- LaPtZnAl2 in I4mm, no. 107: WC density of states within about 0.2 eV of the Fermi level 0.597 states/eV per atom
- Ta2Co in I4/mcm, no. 140: r2SCAN+SOC volume 15 Å³/atom; vs measured: volume 15.49 Å³/atom (diffraction)
- CuCN in R3m, no. 160: HSE06+D3 lowest optical phonon at the zone centre (negative if imaginary) 193.5 cm⁻¹
- Ba2Mn2Ni2Sb3As in C2, no. 5: SevenNet-l3i5 (machine-learned potential) bulk modulus 50 GPa
- BaZrAs2O8 in P-3, no. 147: DFT (PBEsol) bulk modulus 29 GPa
- RuCuBi2O6 in R3, no. 146, at 2 GPa: PET-OMat-S (machine-learned potential) (remark: not the ground state) volume 13 Å³/atom
- Ta2Mo5 in I4/mmm, no. 139: HISS (remark: without LO-TO splitting) highest zone-center phonon frequency 299 cm-1
- Nb in Im-3m, +1.5% uniaxial strain along [001], other dimensions held: MEAM (force field) energy relative to the unstrained cell 3.015 meV/atom, uniaxial stress, positive in tension 3.533 GPa
- B6NP5 in Pmm2, no. 25: r2SCAN meta-GGA calculated band gap 1.1 eV
- CaZrO3 in R-3c: DFT-LDA (remark: doubtful: it includes the strain energy of another functional's geometry) formation energy -3.7 eV/atom; vs measured: CaZrO3 (Pnma): formation enthalpy -1776 kJ/mol (powder, 298.15 K, hydrofluoric acid solution calorimetry)
- SnSi3Ge4 in P3m1, no. 156, at 1.5 GPa: HSE06 hybrid DFT lowest optical phonon at the zone centre (negative if imaginary) 48.24 cm⁻¹
- Nb2AlC in R-3m, no. 166: r2SCAN meta-GGA volume 15 Å³/atom